K2GaIO6 (Fm-3m) by HSE06 -> computed E_g^dir 0.45 eV
monoclinic SrCaScGaO₅ (Cm, No. 8) by HSEsol -> computed E_g^dir 4.50 eV, computed E_g (with SOC) 4.50 eV, calculated density 4.49 g/cm3, E_hull (compound itself excluded from the hull) 25 meV/atom
AlReO5 (P-43m) by PBEsol -> computed E_g^dir 0.57 eV
trigonal La₂Y₂O₅Se (P3̄m1, No. 164) by HSE06 -> computed E_g^dir 3.64 eV, computed E_g (with SOC) 3.21 eV
orthorhombic BiGaO₃ (Pcca, No. 54) by HSE06 -> computed E_g^dir 3.17 eV
triclinic Ru₄SnGe₂Si (P1, No. 1) by HSE06 -> computed E_g^dir 0.59 eV, computed E_g (with SOC) 0.39 eV
monoclinic CuHgBe₂InTe₅ (P2₁, No. 4) by HSE06 -> computed E_g^dir 1.68 eV, computed E_g (with SOC) 1.36 eV, calculated density 6.21 g/cm3, E_hull (compound itself excluded from the hull) 34 meV/atom
orthorhombic ZnAlBO₄ (Pnma, No. 62) by HSE06 -> computed E_g^dir 6.35 eV
CuNb3O8 (P21/c) by HSE06 -> computed E_g^dir 1.86 eV; vs experiment: smallest direct gap 1.45 eV (powder, optical absorption edge)
monoclinic Rb₃Ac₂AuS₄ (P2₁/c, No. 14) by HSE06 -> computed E_g^dir 1.80 eV, computed E_g (with SOC) 1.79 eV
alpha-Zn₂V₂O₇ by HSE06 -> computed E_g^dir 4.10 eV
Zn3Ga8O3N8HF (Pmn21) by HSE06+D3 -> computed E_g^dir 2.48 eV, computed E_g (with SOC) 2.48 eV, calculated density 5.83 g/cm3, E_hull (compound itself excluded from the hull) 18 meV/atom